DFT results

Cu2SiSe3 (space group Cc) was studied in DFT (r2SCAN), where its hole mass (harmonic mean over directions) equals 0.291 m_e.

C2H6Zn (space group P21/c) was studied in AM05 (remark: doubtful), where its hole mass (harmonic mean over directions) equals 2.500 m_e.

the barium strontium titanium oxide Ba5SrTi4O14 (space group Amm2) (pressurized to 3 GPa) was studied in LAK (remark: doubtful), where its hole mass (harmonic mean over directions) equals 1.434 m_e.

Within DFT (LDA), 2H-molybdenum ditelluride is found to have a hole mass (harmonic mean over directions) of 1.547 m_e.

Within DFT (r2SCAN), K3BSb2 (space group C2/c) (in the K3BAs2 lattice) is found to have a hole mass (harmonic mean over directions) of 0.611 m_e.

Within DFT (PBEsol), SnGeSeTe (space group R3m) ((10-10) biaxial strain, ε_∥ = +2%, ε_⊥ = 0) (remark: doubtful: the gap is so narrow that the bands may be inverted) is found to have a hole mass (harmonic mean over directions) of 0.166 m_e.

Within DFT (LDA), the lithium silver lutetium selenide Li3AgLu4Se8 (space group P-3m1) is found to have a hole mass (harmonic mean over directions) of 0.281 m_e.

the lead mercury sulfide PbHg2S3 (space group P3m1) was studied in DFT (r2SCAN) (remark: doubtful), where its hole mass (harmonic mean over directions) equals 0.365 m_e.

Within DFT (PBEsol), Pb3O4 (red lead) (space group Pbam) (under biaxial strain of -0.5% in the (001) plane) is found to have a hole mass (harmonic mean over directions) of 0.413 m_e, an energy relative to the unstrained cell of 0.224 meV/atom and a mean in-plane stress, positive in tension of -0.435 GPa.

Within DFT (LDA), Mg3HgZnS5 (space group R3m) is found to have a hole mass (harmonic mean over directions) of 0.454 m_e.

Within DFT (r2SCAN), Pb2SnSiP4 (space group I-4) (remark: doubtful: the gap is so narrow that the bands may be inverted) is found to have a hole mass (harmonic mean over directions) of 0.486 m_e.

the tin zinc oxide Sn2ZnO3 (space group P21/m) was studied in r²SCAN+rVV10, where its hole mass (harmonic mean over directions) equals 0.760 m_e.

Within DFT (LDA), In3Sc2N5 (space group C2/m) (+3% uniaxial strain along [001], other dimensions held) is found to have a hole mass (harmonic mean over directions) of 0.459 m_e.

Within DFT (r2SCAN), the lanthanum gallium tungsten oxide LaGaWO6 (space group P312) is found to have a hole mass (harmonic mean over directions) of 2.239 m_e.

the lithium chromium sulfide LiCrS2 (space group C2/m) was studied in optB88-vdW, where its hole mass (harmonic mean over directions) equals 1.556 m_e and its largest spin moment on one atom equals 2.652 μB. In experiments on LiCrS2 (P-3m1), the ordered moment is 2.26 μB (powder, for Cr, neutron diffraction).

CsKTeSe (space group P3m1) was studied in rSCAN, where its hole mass (harmonic mean over directions) equals 1.848 m_e.

β-tin selenide (uniaxial [001] strain of +2%) was studied in r²SCAN+rVV10, where its hole mass (harmonic mean over directions) equals 0.105 m_e, its energy relative to the unstrained cell equals 1.890 meV/atom and its uniaxial stress, positive in tension equals 1.160 GPa. Experimentally, unstrained SnSe (orthorhombic, distorted NaCl, Pnma) has a hole mass of 0.15 m_e.

Within DFT (r2SCAN), C2H8CdN2O4Te2 (space group P21/c) (at 8 GPa) is found to have a hole mass (harmonic mean over directions) of 1.371 m_e.

the calcium hafnium sulfide Ca6HfS8 (space group Fm-3m) (uniaxial [111] strain of -1.5%) was studied in WC, where its hole mass (harmonic mean over directions) equals 0.617 m_e.

thortveitite-type indium disilicate ((010) biaxial strain, ε_∥ = -4.5%, ε_⊥ = 0) was studied in DFT (r2SCAN) (remark: doubtful), where its hole mass (harmonic mean over directions) equals 2.186 m_e.

Within DFT (r2SCAN), Bi2Se3 (bismuth selenide) (space group P31c) (under biaxial strain of -1% in the (10-10) plane) (remark: doubtful) is found to have a hole mass (harmonic mean over directions) of 0.756 m_e. In the lab, unstrained Bi2Se3 (R-3m) shows a hole mass of 0.12 m_e.

CSe2 (carbon diselenide) (space group P42/mnm) (pressurized to 3 GPa) was studied in HLE17 (remark: doubtful), where its hole mass (harmonic mean over directions) equals 0.678 m_e.

C5FeTe5 (space group C2/c) was studied in DFT (LDA), where its hole mass (harmonic mean over directions) equals 0.614 m_e.

Sc2GeO5 (space group C2/c) (uniaxial [010] strain of -2%) was studied in AM05 (remark: doubtful), where its hole mass (harmonic mean over directions) equals 2.902 m_e.